Computed values

VAl3Fe6Si2 (space group Cmmm, No. 65) by HSE06 hybrid DFT -> atomic volume 10.8 Å³ per atom
Ca4Sn2TeSe5 (space group C2/m) by DFT-LDA (remark: doubtful: it includes the strain energy of another functional's geometry) -> mixing enthalpy with respect to P-3m1 Ca2SnTe3 and P-3m1 Ca2SnSe3 24.11 meV atom⁻¹
Sr2CuZnO4 (space group P4/mmm), +2% biaxial strain in the (001) plane by GGA-PBEsol -> atomic volume 16.0 Å³ per atom
BaSrZn2SiSn (space group P3m1, No. 156) by WC -> atomic volume 26.5 Å³ per atom
Zn2Ca2SiGe (space group P-6m2, No. 187) by DFT-LDA (remark: without LO-TO splitting) -> top zone-centre optical mode 323 cm^-1
SrGa2H2 (space group P-3m1) by GGA-PBEsol (remark: doubtful) -> phonon-induced electrical resistivity parallel to the basal plane at room temperature 30.43 uOhm cm, phonon-limited resistivity along the c axis at room temperature 35.08 uOhm cm, EPC constant λ 0.088, electron mean free path at room temperature 35.40 nm
Sn2ZrTe6 (space group R-3, No. 148) by DFT-LDA -> C33 47.60 GPa, C44 5.26 GPa, Voigt-Reuss-Hill Poisson ratio ν_VRH 0.402
In2YKI6 (space group R3, No. 146) by BEEF-vdW -> atomic volume 49.6 Å³ per atom
TiO2 (titania) (space group C2/m, No. 12) by rigid-ion Morse (force field) -> atomic volume 11.9 Å³ per atom; vs measured: TiO2 (P42/mnm): volume = 10.39 Å³/atom (diffraction)
SO3 (sulfuric anhydride) (space group P21/c, No. 14), biaxially strained by +3% in the (010) plane, cell otherwise fixed by PET-OMAD-S+D3(BJ) (machine-learned potential) (remark: without LO-TO splitting) -> top zone-centre optical mode 1482 cm^-1
NiZnTa (space group P63/mmc, No. 194) by DFT-LDA -> calculated E_gap 0.00 eV
Al2S3 (aluminium sulphide) (space group Cc, No. 9) by BEEF-vdW -> formation energy per atom -1.16 eV per atom; vs measured: Al2S3 (P61): formation enthalpy = -172.9 kcal/mol (298 K, combustion microbomb calorimetry)
VAg2 (space group P6/mmm) by WC (remark: not the ground state; doubtful) -> DOS within ~0.2 eV of EF 0.663 states/eV per atom, Fermi velocity averaged over the Fermi surface 2.645 10⁵ m/s
Se2S (space group C2, No. 5) by r2SCAN+D3(BJ) (remark: doubtful: it relaxed to a cell whose proportions differ from the given one's by over 8%) -> softest optical mode frequency at q = 0 (negative if unstable) 109.9 cm^-1
PbGeSi2O8 (space group Immm, No. 71) by HSE06 hybrid DFT -> calculated minimum direct energy gap 3.552 eV, direction-averaged hole mass mh (harmonic mean) 1.421 m_0
CsSnF2Br (space group Cm) by TASK (remark: doubtful) -> electron band mass 0.80 m_0